First-principles data

IrRh₃ (space group Pm-3m)
functional: DFT-r2SCAN
formation enthalpy: 0.0 eV per atom

Cu₂CdGeSe₂Te₂ (space group Fmm2), Bi-on-Te substitution, substituted fraction x = 1/8
functional: DFT-r2SCAN
substitution energy E_sub: 1.3 eV

CaMg₅As₄(11-20) surface (space group P-3m1), film thickness 4.3 Å
functional: DFT-r2SCAN
electron affinity χ: 3.1 eV

ordered In₀.₂₅Al₀.₇₅P₀.₅As₀.₅(11-20) surface (space group R3m), film thickness 10.0 Å
functional: DFT-HSE06
E_surf: 0.8 J m⁻²

ordered ScMnSi₀.₂₅Ge₀.₇₅ (space group Pm)
functional: MACE-MPA-0 (machine-learned potential)
remark: not the ground state
formation enthalpy: -0.6 eV per atom

ordered In₀.₇₅Ga₀.₂₅As₀.₇₅Sb₀.₂₅ (space group Pm), Zn-on-In substitution (next to 2 As and 2 Sb), substituted fraction x = 1/12
functional: DFT-r2SCAN
substitution energy E_sub: 0.4 eV

SrCaGe (space group P4/nmm)
functional: DFT-PBEsol
average volume per atom: 31 Å³/atom
expt.: SrCaGe (Pnma): volume = 30.77 Å³/atom (diffraction)

Mg₈Si₈SeO₂₃ (space group Pm)
functional: DFT-HSE06
calculated electronic gap between occupied and empty levels: 5.463 eV

Fe₃Co₂Pt₃Ni₄ (space group Pmm2), Ga-on-Ni substitution (next to 4 Fe, 2 Ni and 6 Pt), substituted fraction x = 1/16
functional: DFT-r2SCAN
substitution energy E_sub: -0.4 eV

lacunar spinel V₄GeSe₈ (space group F-43m)
functional: DFT-HSE06
calculated VBM–CBM gap: 0.0 eV

Cs2AsTe3 (space group P21/c), neutral Cs vacancy (7-fold site), 24-atom cell, from the pure elements
functional: DFT-r2SCAN
defect formation enthalpy ΔH_f: 3.1 eV

ordered Cd₀.₇₅Zn₀.₂₅S (space group Cc)
functional: HISS
calculated width of the largest electronic gap close to E_F: 2.748 eV
calculated electronic gap between occupied and empty levels: 2.748 eV

MgLa₂YN (space group P4/mmm), neutral La monovacancy, supercell size: 30 atoms, reference: pure elements
functional: TM
remark: doubtful: it includes the strain energy of another functional's geometry
defect formation enthalpy ΔH_f: 2.6 eV

TiNi₉Zn₂ (space group P4/mmm), neutral Ni monovacancy (site 3 of 4), supercell size: 48 atoms, reference: pure elements
functional: DFT-PBEsol
defect formation enthalpy ΔH_f: 1.6 eV

RbSr2BiO5 (space group Immm), (100) surface, 4.2 Å film
functional: DFT-HSE06
E_surf: 0.6 J m⁻²

ScZrS3 (space group P-6c2)
functional: SevenNet-0 (machine-learned potential)
G_H: 25.72 GPa
Young's modulus (Voigt–Reuss–Hill average): 61.78 GPa
elastic modulus C11: 57.63 GPa
elastic modulus C12: 19.70 GPa
elastic modulus C13: 13.56 GPa
elastic modulus C33: 109.8 GPa

K3OBr (space group P4/mbm)
functional: r2SCAN+D4
average volume per atom: 28 Å³/atom

InGa2Al3Sb6 (space group Cm), Ge substituting for Ga (site 2 of 2), 1 in 6
functional: PET-MAD-S 1.6+D3(BJ) (machine-learned potential)
substitution energy E_sub: 0.8 eV

NaCd₄As₃(11-20) surface (space group R-3m), film thickness 11.1 Å
functional: DFT-r2SCAN
E_surf: 0.5 J m⁻²

Pd₂NiSb₆(10-10) surface (space group P-31m), film thickness 11.4 Å
functional: DFT-r2SCAN
average nearest-neighbor distance: 2.594 Å
film thickness (nucleus to nucleus): 9.360 Å
separation of the closest pair of atoms: 2.564 Å

VHfTaO₆(100) surface (space group P4₂nm), film thickness 9.5 Å
functional: DFT-HSE06
valence band maximum below the vacuum level: 6.7 eV

ordered InGa₀.₅Al₀.₅Se₃(110) surface (space group C2/c), film thickness 8.7 Å
functional: GW (G0W0 from r2SCAN)
calculated minimum vertical band gap: 3.119 eV

BaSi₄O₉ (space group P-6c2), Ge-on-Si substitution (6-fold site), substituted fraction x = 1/8
functional: DD-RSH-CAM
calculated width of the largest electronic gap close to E_F: 8.487 eV
calculated electronic gap between occupied and empty levels: 8.487 eV

Hf₃GaN(110) surface (space group Cmcm), film thickness 9.5 Å
functional: DFT-HSE06
work function φ: 3.5 eV

Sr₂PtH₄ (space group I4/mmm), Co-on-Pt substitution, substituted fraction x = 1/5
functional: DFT-r2SCAN
net spin magnetic moment per cell: 1 μB

Zr₇C₃N₄ (space group Cm), Si-on-C substitution (site 2 of 3), substituted fraction x = 1/9
functional: DFT-PBEsol
DOS near E_F (about ±0.4 eV): 0.254 states/eV per atom

Pt2AgCu4 (space group R3m), (11-20) surface, 6.7 Å film
functional: BEEF-vdW
work function φ: 4.8 eV

NiBiSe (space group P213)
functional: optB86b-vdW
DOS near E_F (about ±0.4 eV): 0.502 states/eV per atom

MgAuIn (space group F-43m)
functional: MACE-MPA-0 (machine-learned potential)
lowest q = 0 optical phonon frequency ν_opt (minus sign if imaginary): 112.3 1/cm

ordered Hf₀.₂₅Zr₀.₇₅N (space group P4/mmm)
functional: PET-OMAD-S (machine-learned potential)
remark: without LO-TO splitting
top zone-centre optical mode: 526 1/cm

SnF₃ (space group C2/c), Cl-on-F substitution (site 1 of 3), substituted fraction x = 1/36
functional: r2SCAN-L
calculated width of the largest electronic gap close to E_F: 3.161 eV
calculated electronic gap between occupied and empty levels: 3.161 eV

ordered Hf₀.₅Zr₀.₂₅Ti₀.₂₅N(11-20) surface (space group P3m1), film thickness 4.6 Å
functional: DFT-r2SCAN
DOS near E_F (about ±0.2 eV): 0.611 states/eV per atom